Compound	Space group	Case	measured	Functional	Result
Sr2Se	P4/nmm	-	-	PBE	E_form -1.31 eV per atom
CsLuS2	P63/mmc	-	-	r²SCAN+rVV10	E_form -2.12 eV per atom
SrZrWN3	P3m1	-	-	PBEsol	ρ 9.07 g cm⁻³; N(EF) 0.35 per eV per atom
LuTiTaO6	P3	-	-	HSE06	electronic contribution to the dielectric constant 4.34; min ω_opt(Γ) 46 cm^-1; highest zone-centre phonon wavenumber with the longitudinal-optical (LO) correction 781 cm^-1
Na2AgSn	F-43m	-	-	PBEsol	Allen–Dynes logarithmic average frequency 8.0 meV; clean-limit London penetration depth 46 nm; clean-limit coherence length 4751 nm; product λ⟨ω²⟩ of EPC constant and mean square phonon frequency 41 meV²
ZnSnTa2O8	P2	-	-	r²SCAN	calculated energy band gap 3.78 eV
RbBrF6	R-3m	-	-	r²SCAN	ρ 3.50 g cm⁻³
MgNH	P4/nmm	temperature: 300, carriers: electrons, doping: 19	-	phonons at Γ and the response to a field (r²SCAN+rVV10)	static dielectric constant εs (AMSET input) 6.4; effective polar phonon energy 82 meV
fluorite-type CuAl2	-	-	CuAl2 (θ, I4/mcm): formation enthalpy = -40.2 kJ/mol	r²SCAN+rVV10	E_form -0.20 eV per atom
MgGaAl	Pnma	-	-	PBE	ρ 3.55 g cm⁻³; energy above the convex hull of competing phases 0 meV atom⁻¹; E_coh 2.62 eV per atom; N(EF) 0.31 per eV per atom
AlOBr	P21/c	-	-	r²SCAN+rVV10	E_form -2.38 eV per atom
NaAuF4	I41/a	-	NaAuF4 (I4/mcm): volume = 13.90 Å³/atom (diffraction)	r²SCAN	average volume per atom 14.2 Å³ per atom
SrAl2S4	I422	-	-	r²SCAN	ρ 2.71 g cm⁻³; energy above the convex hull of competing phases 27 meV atom⁻¹; E_coh 4.65 eV per atom
Zr2CS	R-3m	-	Zr2CS (211 MAX phase, hexagonal, P63/mmc): resistivity = 176 μΩ cm (ceramic, 99.2% dense, 293.15 K, four-probe)	PBEsol	electron-phonon resistivity at 300 K 29.4 micro-ohm cm
Zn2NCl	I-42d	-	-	r²SCAN+D4	ρ 4.62 g cm⁻³; energy above the convex hull of competing phases 12 meV atom⁻¹
ThNF	P4/nmm	-	-	r²SCAN	ρ 9.14 g cm⁻³; energy above the convex hull of competing phases -116 meV atom⁻¹; E_coh 7.00 eV per atom
LuOAt	P21/c	-	-	r²SCAN+D4	E_form -2.81 eV per atom
CsTi2As2H	P4/mmm	-	-	PBEsol	ρ 4.98 g cm⁻³; N(EF) 0.53 per eV per atom
BiAuO3	Pnma	-	-	r²SCAN, from the elastic constants	polycrystalline longitudinal sound velocity 3.01 km s⁻¹; S-wave velocity VS of the polycrystalline aggregate 1.77 km s⁻¹; ΘD (elastic) 225 K
AuAlGeTe3	R3m	-	-	r²SCAN+rVV10	E_form -0.10 eV per atom
B1 AgBr	-	-	-	r²SCAN+rVV10	minimum optical vibrational frequency 92 cm^-1; highest zone-centre phonon wavenumber with the longitudinal-optical (LO) correction 133 cm^-1; frequency of Ag vibrating in phase with its periodic images 70 cm^-1
CaPt3Al2	P6/mmm	-	-	PBE	ρ 10.43 g cm⁻³; energy above the convex hull of competing phases -22 meV atom⁻¹; E_coh 5.26 eV per atom; N(EF) 0.22 per eV per atom
CaGa	Cmcm	-	-	r²SCAN	hyperbolic bandwidth 0.70 eV; metric chroma (C*) 6; CIE L* 79; color coordinate a* 5; b* component in CIE L*a*b* color space 4; plasma energy (minimum over polarisation directions) 2.35 eV
elpasolite Cs2KScCl6	Fm-3m	-	-	an optimally tuned hybrid with spin-orbit coupling	calculated energy band gap 8.11 eV